DFT results

PET-OMAD-S (machine-learned potential) predicts that Ti₈C₅ in R-3m (uniaxial [0001] strain of +0.75%) has a strain energy Es of 0.571 meV atom⁻¹ and a uniaxial stress (+ tensile, − compressive) of 2.079 GPa.
PBE predicts that MnP-type nickel monosilicide in Pnma (biaxial ε∥ = +1.2%, (100) plane) has an a-axis lattice constant of 5.099 Å, a lattice parameter b of 3.430 Å, a c-axis lattice parameter of 5.670 Å, a crystal density of 5.812 g cm⁻³, a mean distance to the closest neighbouring atom of 2.292 Å and a minimum first-shell coordination distance d_min of Si of 2.292 Å. As measured, NiSi (Pnma) has a = 5.173, b = 3.338, c = 5.605 Å (diffraction, on the paper's own axes). As measured, unstrained NiSi (orthorhombic, Pnma) has a density of 5.97 g/cm³ (calculated from X-ray lattice constants).
PW91 gives W₂TaMoP₄ in P-6m2 (remark: doubtful: it includes the strain energy of another functional's geometry) a ΔEf of -0.61 eV atom⁻¹.
PBEsol gives zinc germanium nitride (ZnGeN₂) in P3m1 a relative total energy (Pna21 phase taken as zero) of 199.7 meV atom⁻¹.
CHGNet 0.3.0 (machine-learned potential) gives TiMoN₂ in P-6m2 an average volume per atom of 10.0 Å^3/atom.
LDA gives PbFe₂O₄ in Cc a largest local magnetic moment (spin contribution) of 3.694 μ_B.
MACE-MPA-0 (machine-learned potential) gives TaPd₅ in F-43m an average volume per atom of 16.3 Å^3/atom.
EAM (force field) gives Fe₃Pt₃PdNi₅ in Pm an average volume per atom of 12.2 Å^3/atom.
PET-MAD-S 1.6 (machine-learned potential) predicts that cadmium pyrovanadate (Cd₂V₂O₇) in C2/m has an average volume per atom of 14.0 Å^3/atom. In experiments on Cd2V2O7 (P-1), the volume is 12.79 Å³/atom (296 K, diffraction).
PBE predicts that AlIn₃N₄ in Pm-3m has an isotropic Poisson ratio (VRH) of 0.244, an isotropic aggregate VP of 6.599 km s⁻¹, a transverse elastic wave velocity in the polycrystal of 3.838 km s⁻¹ and a Debye temperature ΘD from the average sound velocity of 552.4 K.
HSE03 gives HfPtS₄ in P2/m a calculated Eg (direct) of 1.654 eV.
PBE gives ZrC₂ in I4₁/amd (in the unit cell of ZrO₂) a mean distance to the closest neighbouring atom of 2.072 Å and an avg. NN distance at the C site (3 neighbors) of 2.120 Å.
PBE gives EuRu2Ge2 in I4/mmm (remark: doubtful) a density of states within about 0.2 eV of the Fermi energy of 1.194 states/eV per atom and a degree of spin polarisation around EF of 53.94 %.
PET-MAD-S 1.6 (machine-learned potential) predicts that Cd₃SeTe₂ in P-3m1 (external pressure of 4.5 GPa) has an average volume per atom of 24.6 Å^3/atom.
LDA predicts that W₅S₆Se₄ in Cm (biaxial ε∥ = -0.8%, (001) plane) (remark: doubtful) has a CBM effective mass of 0.56 m_e.
SevenNet-0 (machine-learned potential) predicts that WZ aluminum arsenide (biaxial ε∥ = +3%, (0001) plane) has an average volume per atom of 24.6 Å^3/atom. Measurements on unstrained AlAs (F-43m) find a volume of 22.67 Å³/atom (diffraction).